Simulation summary

According to r²SCAN+rVV10, monoclinic PbBa2TlO6 (space group C2/m, No. 12) has a mass density of 8.31 g/cm^3, an E_hull (compound itself excluded from the hull) of 84 meV/atom and a DOS at E_F of 0.29 per eV per atom.
According to G0W0@r²SCAN, NiAs2S4 (space group P21/c) has a calculated direct–fundamental quasiparticle gap difference (G₀W₀, electron–hole interaction neglected) of 0.17 eV.
According to r²SCAN+rVV10, rhombohedral TaAs2S2 (space group R-3m, No. 166) has a formation enthalpy of -0.69 eV/atom.
At the r2SCAN meta-GGA level, Fr2CsH3 (space group P-3m1) shows a bulk elastic modulus of 14 GPa.
At the r²SCAN+D4 level, trigonal Nb2ScN2 (space group P-3m1, No. 164) shows a total magnetic moment per atom of 0.00 μB/atom.
According to r2SCAN meta-GGA, trigonal Hf3HgNd3SbO14 (space group P3_121, No. 152) (temperature: 300) has a four-phonon scattering rate of heat-carrying phonons normalized to their total rate at room temperature (Boltzmann equation, r2SCAN functional) of 10.0 % and a r2SCAN BTE mean free path Λ_50 at 50% thermal conductivity accumulation at room temperature of 52.5 nm.
At the Boltzmann equation in the hybrid HSE06 level, tetragonal InCsTe2 (space group I4/mcm, No. 140) (temperature: 300) shows an average κ_L at room temperature (HSE06, BTE) of 0.87 W/mK, a lattice thermal conductivity along the least conductive direction at room temperature (BTE, HSE06) of 0.43 W/mK, a κ_L,max/κ_L,min at room temperature (HSE06, BTE) of 4.06, a mean relative phonon linewidth at room temperature (BTE, HSE06) of 3.23 % and a proportion of lattice thermal conductivity due to interband phonon tunnelling at room temperature (Boltzmann transport, HSE06) of 7.25 %.
According to r²SCAN+rVV10, monoclinic NaGeVO5(100) (space group P2_1/c, No. 14) has an ionization potential of 8.03 eV.
According to Boltzmann equation in r²SCAN, garnet-type La3Sc2Ga3O12 (temperature: 300) has a directionally averaged lattice thermal conductivity κ_L at room temperature from the r2SCAN phonon BTE of 6.78 W/mK, a minimum over directions of the r2SCAN lattice thermal conductivity (LTC) at room temperature of 6.80 W/mK, a max-to-min anisotropy ratio of the phonon thermal conductivity at room temperature from r²SCAN BTE calculations of 1.00, an average relative linewidth ⟨Γ/ω⟩ at room temperature from the r2SCAN phonon Boltzmann equation of 1.49 % and a r2SCAN BTE coherent share of κ_lat at room temperature of 11.39 %.
At the r2SCAN meta-GGA level, ScMnCo4Al2 (space group R-3m) shows a modulus of rigidity of 104 GPa and an E of 259 GPa.
According to r²SCAN+rVV10, rhombohedral SnIn3Pt3PdTi4Li3 (space group R3m, No. 160) has a modulus of rigidity of 63 GPa and an E of 164 GPa.
At the DFT (PBEsol) level, Th5Sn3B (space group P63/mcm) shows a phonon-limited resistivity along the most conductive direction at room temperature of 46.01 micro-ohm cm, a maximum-to-minimum directional resistivity ratio of 4.10, a phonon contribution to the electrical resistivity at 77 K (Ziman formula) of 19.10 micro-ohm cm, a phonon-limited temperature coefficient of resistivity α (300 K) of 0.351 % per K, a τ_Drude(300 K) of 7.9 fs and a Drude plasma frequency ω_p from PBEsol of 2.58 eV.
According to r²SCAN+rVV10, orthorhombic Ba3Sb (space group Cmcm, No. 63) (ISPIN = 1) has a formation enthalpy of -0.76 eV/atom.
At the Boltzmann equation in PET-MAD, on a structure that the potential relaxed and DFT didn't level, monoclinic InCsSb2As2 (space group C2, No. 5) (temperature: 300) shows a κ_C/(κ_P + κ_C) at room temperature (phonon BTE, ML potential) of 3.95 %, a four-phonon scattering fraction for heat-carrying phonons at room temperature (BTE, MLIP) of 14.0 %, a phonon mean free path at 50% cumulative lattice thermal conductivity at room temperature (BTE, machine-learning potential) of 16.3 nm, a κ_L along a at room temperature (MLIP, BTE) of 1.53 W/mK, a κ_lat along the b axis at room temperature from the phonon Boltzmann equation with a machine-learned potential of 0.88 W/mK and a κ_L along c at room temperature (MLIP-BTE) of 0.39 W/mK.
According to Boltzmann transport with scattering in proportion to the density of states (r²SCAN's bands fitted to HSE06's, with spin-orbit coupling), trigonal Cu3CsO2 (space group P-3m1, No. 164) (temperature: 600, bands: hse06, doping: 21) has a Seebeck coefficient at 600 K and an electron concentration of 10²¹ cm⁻³ with a scattering rate proportional to the density of states of -62 uV/K and a p-type Seebeck coefficient S (p = 10²¹ cm⁻³, T = 600 K, τ⁻¹ ∝ DOS) of 96 uV/K.
At the r2SCAN meta-GGA level, SrMgIr2O6 (space group P-31m) shows a total magnetic moment per atom of 0.00 μB/atom.
At the r²SCAN+rVV10 level, tetragonal SnInAg4CsAs4Se12 (space group I-4, No. 82) shows an atomic volume of 28.1 A^3/atom.
According to DFT (PBEsol), cubic Ag6Ca2B (space group Fm-3m, No. 225) has an atomic volume of 18.3 A^3/atom.
According to r²SCAN+rVV10, rhombohedral HgAsF6 (space group R-3, No. 148) has a largest atomic magnetic moment of 0.36 Bohr magnetons, a μ_0M_s of 0.00 T and a magnetic energy difference ΔE = E_other − E_FM (lowest-energy other order) of -31 meV per magnetic atom.
At the r²SCAN+rVV10 level, orthorhombic GaInSeS2 (space group Cmc2_1, No. 36) shows an atomic volume of 23.4 A^3/atom.
According to r²SCAN+rVV10, cubic CoBiSe(210) (space group P2_13, No. 198) (ISPIN = 1) has an electron work function of 4.63 eV.
At the r²SCAN+rVV10 level, triclinic ordered CaSn0.5Si0.5O2Br (space group P-1, No. 2) shows a formation enthalpy of -2.62 eV/atom.
According to r²SCAN+rVV10, rhombohedral Th3O4S(10-11) (space group R-3m, No. 166) has a surface formation energy of 1.29 J m-2.
According to r2SCAN meta-GGA, YAg3OBr3Cl (space group P4/nmm) has a modulus of rigidity of 14 GPa and an E of 38 GPa.
According to G0W0@HSE06 with spin-orbit coupling, rhombohedral Bi2PbTe4 (space group R-3m, No. 166) (start: HSE06) has a class margin from G₀W₀ quasiparticle energies of 0.29 eV and a signed inversion gap at the G0W0 level (negative when bands are inverted) of -0.44 eV.
According to r²SCAN, harmonic, monoclinic BaS8 (space group P2/c, No. 13) has a maximum phonon wavenumber at the r2SCAN level of 472 1/cm, a lowest cell-doubling phonon frequency (r2SCAN, negative if imaginary) of 14 1/cm, an ω_upper/ω_lower of the lowest phonon gap (r2SCAN, 1 if none) of 1.13, a mean vibration frequency of barium atoms with the r²SCAN meta-GGA of 79 1/cm and an average force constant of the Ba atoms from the r2SCAN meta-GGA of 65 N/m.
At the r²SCAN, of the electrons alone, at long wavelengths level, Ba3SrSc2Ta2O12 (space group Pn-3m) shows a birefringence Δn of 0.000 and an index of refraction of 2.118.
According to G0W0@r²SCAN, tetragonal ZrBi2O4F2 (space group I4/mmm, No. 139) (start: r²SCAN) has a G0W0-corrected r2SCAN minimum direct band gap of 4.89 eV and an energy of the minimum direct gap above E_g in r²SCAN-based G₀W₀ of 0.44 eV.
At the r2SCAN meta-GGA level, cubic InPtLi2 (space group F-43m, No. 216) shows an intermediate principal plasma energy normalized to the largest of 1, an α_sol (flat surface) of 22 %, a visible light transmittance of a film 10 nm thick of 50 %, a −ε′/ε″ (633 nm) of 2.26, a reflectivity at 633 nm of 81 % and a polarization-dependent reflectance difference (633 nm) of 0 points.
At the r²SCAN, for the best-conducting or the mean polarisation level, hexagonal AlZn (space group P6_3/mmc, No. 194) shows an energy of the lowest-lying plasmon mode for the most conducting or the mean polarization of 14.69 eV.
Experimentally, NaCoO2 (R-3m) has a thermal conductivity of 37 W/(m K) (in the basal plane, 300 K). At the Boltzmann equation in r²SCAN+U level, orthorhombic sodium cobalt oxide (space group Pna2_1, No. 33) (remark: without scattering by spins) shows a κ_L,max/κ_L,min at room temperature from the r²SCAN+U phonon BTE of 1.59, a r2SCAN+U BTE phonon thermal conductivity κ_ph in the direction of poorest heat conduction at room temperature of 2.82 W/mK, an average lattice thermal conductivity at room temperature from the Boltzmann transport equation with r2SCAN+U of 3.48 W/mK and an orientationally averaged lattice contribution to the thermal conductivity for a crystallite size of 20 nm at room temperature (DFT+U, r2SCAN functional) of 2.2 W/mK.
According to r²SCAN+rVV10, trigonal PoTe (space group P-3m1, No. 164) has a formation enthalpy of -0.01 eV/atom.